Computed values

Task: estimate the PBEsol result for AlRhZrBa (F4̄3m) (remark: without LO-TO splitting).
Answer: maximum zone-center phonon frequency (no LO-TO splitting) 231 cm-1

Q: What does AM05 give for pyrite-type SiO2 (Pa-3) (at 6 GPa) (remark: without LO-TO splitting)?
A: The maximum zone-center phonon frequency (no LO-TO splitting) is 825 cm-1.
In experiments on SiO2 (rutile (stishovite), P42/mnm) at ambient pressure, the highest zone-centre phonon is 967 cm⁻¹ (Raman scattering).

Q: What does SevenNet-l3i5 (machine-learned potential) give for ordered CdSnS₁.₅Se₀.₅ (Cm) (at the lattice parameters of Pb₂Sn₂S₃Se) (remark: without LO-TO splitting)?
A: The maximum zone-center phonon frequency (no LO-TO splitting) is 238 cm-1.

Task: estimate the PET-OMat-S (machine-learned potential) result for In4Al2As3Bi3 (P3m1) (remark: without LO-TO splitting).
Answer: maximum zone-center phonon frequency (no LO-TO splitting) 258 cm-1

Q: What does PET-MAD-S 1.6 (machine-learned potential) give for Sn₂Ge₉Si (P3m1) (remark: without LO-TO splitting)?
A: The maximum zone-center phonon frequency (no LO-TO splitting) is 378 cm-1.

Q: What does PBEsol give for Li₃FrS₂ (P3̄m1) ((101̄0) biaxial strain, ε = +1%) (remark: without LO-TO splitting)?
A: The maximum zone-center phonon frequency (no LO-TO splitting) is 660 cm-1.

Task: estimate the PBEsol result for GaCr (P2₁3) (remark: not the ground state; doubtful; without LO-TO splitting).
Answer: maximum zone-center phonon frequency (no LO-TO splitting) 334 cm-1

Task: estimate the PBEsol result for LaBa₂SbO₆ (R3̄) (remark: without LO-TO splitting).
Answer: maximum zone-center phonon frequency (no LO-TO splitting) 700 cm-1